crystal  functional  elastic constant C11 [GPa]  elastic constant C12 [GPa]  elastic constant C44 [GPa]  experiment
zinc-blende indium(III) arsenide  DFT-r2SCAN  81.08  43.86  37.12  C11 = 83.3 GPa, C12 = 45.26 GPa (zinc blende, 300 K), C44 = 39.59 GPa (single crystal, 293 K)